DFT results

Formula; Symmetry; experiment; Theory; Result
La2Cr3O12; Fddd; -; DFT-r2SCAN; "dE_g/dP 11.8 meV/GPa; computed V(dE_g/dV) -0.69 eV; computed V(∂Eg^dir/∂V) -0.69 eV; incompressibility K 58.9 GPa"
CaZnZr2N4; Cmcm, #63; -; DFT-r2SCAN; "dE_g/dP -16.2 meV/GPa; computed V(dE_g/dV) 2.66 eV; computed V(∂Eg^dir/∂V) 2.47 eV; incompressibility K 164 GPa"
LaAlO3; P-1, #2; LaAlO3 (R-3c): bulk modulus 190 GPa; DFT-r2SCAN; "dE_g/dP 53.5 meV/GPa; computed V(dE_g/dV) -5.61 eV; computed V(∂Eg^dir/∂V) -6.60 eV; incompressibility K 105 GPa"
C4H6HgN8; I41/a, #88; -; r2SCAN+rVV10; "dE_g/dP -70.4 meV/GPa; computed V(dE_g/dV) 1.34 eV; computed V(∂Eg^dir/∂V) 1.90 eV; incompressibility K 19.0 GPa"
Ca2SiSe4; P21/m, #11; -; r2SCAN+rVV10; "dE_g/dP -83.8 meV/GPa; computed V(dE_g/dV) 3.35 eV; computed V(∂Eg^dir/∂V) -0.02 eV; incompressibility K 39.9 GPa"
Pb3Bi2S6; C2/m, #12; -; r2SCAN+rVV10; "dE_g/dP -70.6 meV/GPa; computed V(dE_g/dV) 3.57 eV; computed V(∂Eg^dir/∂V) 3.57 eV; incompressibility K 50.6 GPa"
C13H7CdNO5; P-1; -; r2SCAN+rVV10; "dE_g/dP -40.0 meV/GPa; computed V(dE_g/dV) 0.55 eV; computed V(∂Eg^dir/∂V) 0.14 eV; incompressibility K 13.7 GPa"
TlCr5Se8; C2/m, #12; -; DFT-r2SCAN; "dE_g/dP -59.2 meV/GPa; computed V(dE_g/dV) 3.05 eV; computed V(∂Eg^dir/∂V) 0.83 eV; log-log slope of magnetic moment versus volume 0.39; incompressibility K 51.4 GPa"
Al3Sn(BO3)4; R32, #155; -; DFT-r2SCAN; "dE_g/dP 1.8 meV/GPa; computed V(dE_g/dV) -0.34 eV; computed V(∂Eg^dir/∂V) -0.37 eV; incompressibility K 190 GPa"
RbPbLaCl6; P-31c, #163; -; r2SCAN+rVV10; "dE_g/dP 2.4 meV/GPa; computed V(dE_g/dV) -0.03 eV; computed V(∂Eg^dir/∂V) -0.10 eV; incompressibility K 12.4 GPa"
AgScMo2O8; P-3m1; -; DFT-r2SCAN; "dE_g/dP -74.8 meV/GPa; computed V(dE_g/dV) 4.33 eV; computed V(∂Eg^dir/∂V) 4.49 eV; incompressibility K 57.9 GPa"
C10H12N2O4Zn; P2/c; -; r2SCAN+rVV10; "dE_g/dP -59.2 meV/GPa; computed V(dE_g/dV) 1.07 eV; computed V(∂Eg^dir/∂V) 2.00 eV; incompressibility K 18.2 GPa"
PdAu2F6; P-1, #2; -; r2SCAN+rVV10; "dE_g/dP -38.0 meV/GPa; computed V(dE_g/dV) 1.59 eV; computed V(∂Eg^dir/∂V) 0.83 eV; incompressibility K 41.9 GPa"
CoF3; P4/mbm, #127; -; r2SCAN+U; "dE_g/dP 10.2 meV/GPa; computed V(dE_g/dV) -1.11 eV; computed V(∂Eg^dir/∂V) -0.94 eV; log-log slope of magnetic moment versus volume 0.14; incompressibility K 109 GPa"
Ba3Sc2WO9; P-3m1, #164; -; DFT-r2SCAN; "dE_g/dP -7.6 meV/GPa; computed V(dE_g/dV) 1.09 eV; computed V(∂Eg^dir/∂V) 1.33 eV; incompressibility K 143 GPa"
Bi2OS2; Ibam, #72; -; r2SCAN+rVV10; "dE_g/dP -99.5 meV/GPa; computed V(dE_g/dV) 4.99 eV; computed V(∂Eg^dir/∂V) 0.21 eV; incompressibility K 50.1 GPa"